DFT results

Sr₂LaRuO₆ (strontium lanthanum ruthenium oxide) [R-3, no. 148] | PBE0@PBE | net magnetization 0.30 μB/atom
Mn-Fe-Co compound Mn₂Fe₃Co₃ [Pmm2, no. 25] | LDA | net magnetization 0.14 μB/atom
RuNbO4 [Cmmm] | revPBE | net magnetization 0.07 μB/atom
Co-Ni-Cu compound Co₂Ni₂Cu [R3m, no. 160], +1.5% isotropic strain within the (0001) plane | LDA | net magnetization 0.86 μB/atom
CuMnAs [Pmm2], -0.5% biaxial strain in the (001) plane | PBE | net magnetization 0.92 μB/atom
L12 Fe₃Ni [Pm-3m, no. 221], -3.6% isotropic strain within the (111) plane | PBEsol | net magnetization 1.27 μB/atom
calcite-type BO₃V [R-3c, no. 167], antiferromagnetic order between adjacent (0001) planes | rSCAN | net magnetization 0.00 μB/atom; vs experimental value: BO3V (R-3c): net moment = 0.362 μB/atom (from static magnetisation)
ClKPTi [R3m, no. 160], under uniaxial strain of -4.5% in the [0001] direction, other dimensions fixed | PBEsol | net magnetization 0.25 μB/atom
Sc5Co3Pt6Al7 [P-6] | PBE | net magnetization 0.00 μB/atom
MnSnS3 [R3m] | r2SCAN+rVV10 | net magnetization 0.62 μB/atom
cubic perovskite SrCoO3 [Pm-3m], -1.6% biaxial strain in the (001) plane | PBE | net magnetization 0.52 μB/atom; vs experimental value: unstrained SrCoO3 (cubic perovskite, Pm-3m): saturation moment per atom = 0.5 μB
rhombohedral BiFeO₃ [R3c, no. 161] | HSEsol | net magnetization 0.00 μB/atom; vs experimental value: BiFeO3 (perovskite): saturation moment per atom = 0.01 μB (in a saturating field, 5 K, weak ferromagnetism of canted antiferromagnet, epitaxial film, SQUID magnetometry)
Co-Ni-Cu compound Co₄Ni₃Cu [Pmmm, no. 47], [010] axis strained uniaxially by -3% | LDA | net magnetization 1.02 μB/atom
Ru-Co-Ni compound RuCoNi [P3m1, no. 156] | PBEsol | net magnetization 0.61 μB/atom
VS₂ (vanadium sulfide), nanosheet, in the SnS₂ lattice | PBE | net magnetization 0.33 μB/atom
Ni-Fe compound NiFe [R-3m, no. 166] | LDA | net magnetization 1.52 μB/atom; vs experimental value: NiFe (alloy, Fm-3m): saturation moment per atom = 1.64 μB (magnetic induction)
Cl₂CsITi [P4/mmm, no. 123] | r2SCAN | net magnetization 0.40 μB/atom
Ba2SrV2O6 [I4/mmm] | PBE+U | net magnetization 0.00 μB/atom
Ag₆Ti₂CrF₁₈ (silver titanium chromium fluoride) [P-3m1, no. 164] | r2SCAN | net magnetization 0.07 μB/atom
HfVSe4 [C2/m] | optB86b-vdW | net magnetization 0.19 μB/atom
AgCoO₂ (silver cobalt oxide) [P4/mmm, no. 123], P = 8 GPa | PBE (remark: not the ground state) | net magnetization 0.75 μB/atom
OTeV [Pmn2₁, no. 31], in the VOSe lattice | r2SCAN+rVV10 | net magnetization 0.62 μB/atom
MnFeAs (manganese iron arsenide) [P-62m, no. 189] | r2SCAN | net magnetization 1.60 μB/atom
CMn₄NSn₂ [P-3m1, no. 164] | WC | net magnetization 0.89 μB/atom
Mn-Fe-Pt-Ni compound MnFe₂Pt₄Ni₅ [Pmmm, no. 47], [100] axis strained uniaxially by +2% | r2SCAN | net magnetization 1.31 μB/atom
pyrolusite (MnO₂) | PBE (remark: not the ground state) | net magnetization 1.00 μB/atom
CuSSeV [Pmm2, no. 25] | RPBE | net magnetization 0.50 μB/atom
Rh-Co-Ni compound RhCo₄Ni [Cm, no. 8], +3% equibiaxial strain in (001), other strain components zero | PBE | net magnetization 1.39 μB/atom
WTi₃O₈ (tungsten titanium oxide) [C222, no. 21], +1.5% isotropic strain within the (010) plane | PBEsol | net magnetization 0.08 μB/atom
LiFeNbO₄ (lithium iron niobium oxide) [Imma, no. 74] | LDA | net magnetization 0.57 μB/atom
Mg₃Mn₄O₇ (magnesium manganese oxide) [Immm, no. 71], -2.4% isotropic strain within the (100) plane | revTPSS | net magnetization 1.36 μB/atom
CoZn₂V₂O₈ (cobalt zinc vanadium oxide) [C2/c, no. 15] | PBE+U | net magnetization 0.23 μB/atom